DFT results

| Compound | Symmetry | Case | experimental value | Functional | Mean atomic volume [Å^3/atom] |
|---|---|---|---|---|---|
| Cu3Au-type ScPt3 | - | - | volume = 15.50 Å³/atom (diffraction) | r²SCAN | 16 |
| B1 magnesium selenide | - | at a pressure of 4.5 GPa | - | MACE-MPA-0+D3(BJ) (machine-learned potential) | 19 |
| TaBe2 | Fd-3m | - | - | PET-MAD-S 1.6 (machine-learned potential) | 11 |
| B2 AuZn | #221 | uniaxial strain ε = -0.5% along [111] | unstrained AuZn (Pm-3m): volume = 15.48 Å³/atom (diffraction) | MACE-MPA-0 (machine-learned potential) | 16 |